DFT results

## CuZn2(BC4N4)3(CN)4 (space group Cm), no spin
r2SCAN+rVV10 results
mean atomic volume: 15 Å3/atom

## Zn15PtO16 (space group Cm)
DFT-PBEsol results
mean atomic volume: 12 Å3/atom

## AgAu7 (space group No. 225)
DFT (r2SCAN) results
mean atomic volume: 18 Å3/atom

## Ag2HgSnSe2S2 (space group C2)
r2SCAN+rVV10 results
mean atomic volume: 26 Å3/atom

## SrSn3Se4 (space group Cmmm)
r2SCAN+rVV10 results
mean atomic volume: 28 Å3/atom

## Cu2ZnSiTe2S2 (space group Fmm2)
r2SCAN+rVV10 results
mean atomic volume: 22 Å3/atom

## Pd6CuSb (space group Fm-3m)
DFT (r2SCAN) results
mean atomic volume: 15 Å3/atom

## Ti5CuSb2 (space group No. 140)
DFT (r2SCAN) results
mean atomic volume: 17 Å3/atom

## BaCaPrBiO6 (space group No. 2)
DFT (r2SCAN) results
mean atomic volume: 16 Å3/atom

## Na3Zn2O4 (space group No. 58)
r2SCAN+rVV10 results
mean atomic volume: 12 Å3/atom

## ZrTiZnN (space group No. 63)
DFT (r2SCAN) results
mean atomic volume: 14 Å3/atom

## Ti2GaN MAX phase
r2SCAN+rVV10 results
mean atomic volume: 13 Å3/atom

## Lu2Mn2Si2C (space group C2/m)
DFT (r2SCAN) results
mean atomic volume: 15 Å3/atom

## Ta4GaB (space group No. 63)
DFT (r2SCAN) results
mean atomic volume: 15 Å3/atom

## Y3SnTe2 (space group C2/c)
DFT (r2SCAN) results
mean atomic volume: 30 Å3/atom

## kochkarite (PbBi4Te7)
HSE06+D3 results
mean atomic volume: 32 Å3/atom

## C5H9ON (space group P21/c)
r2SCAN+rVV10 results
mean atomic volume: 8 Å3/atom

## Pt5Cd (space group Cmmm)
r2SCAN+rVV10 results
mean atomic volume: 16 Å3/atom

## Tm7TiTa8C16 (space group No. 2)
DFT (r2SCAN) results
mean atomic volume: 12 Å3/atom

## Zr2CoNi6 (space group No. 12)
DFT (r2SCAN) results
mean atomic volume: 13 Å3/atom

## La11Rh4In9 (space group Cmmm)
r2SCAN+rVV10 results
mean atomic volume: 27 Å3/atom

## Th2SbN2 (space group I4/mmm)
DFT (r2SCAN) results
mean atomic volume: 23 Å3/atom
lab value: volume = 22.25 Å³/atom (diffraction)

## Sc31SbO32(O2)16 (space group No. 8)
DFT (r2SCAN) results
mean atomic volume: 11 Å3/atom

## OsGa15Si8Te8 (space group No. 5)
r2SCAN+rVV10 results
mean atomic volume: 25 Å3/atom

## Ti15In (space group No. 187), no spin
DFT (r2SCAN) results
mean atomic volume: 18 Å3/atom

## Ba4Mn3O10 (space group No. 64)
DFT (r2SCAN) results
mean atomic volume: 14 Å3/atom

## Mg2SnGeN4 (space group No. 7)
r2SCAN+rVV10 results
mean atomic volume: 13 Å3/atom

## Ge2AsTe6 (space group C2/c)
DFT (r2SCAN) results
mean atomic volume: 29 Å3/atom

## BiZn8Ta7O28 (space group Cm)
r2SCANh results
mean atomic volume: 13 Å3/atom

## Ba7Sr8PrO16 (space group R-3m)
r2SCAN0 results
mean atomic volume: 19 Å3/atom

## Sc5Si4 (space group P41212)
DFT (r2SCAN) results
mean atomic volume: 19 Å3/atom

## NaCu15Ga16Te16S16 (space group No. 1)
r2SCANh results
mean atomic volume: 23 Å3/atom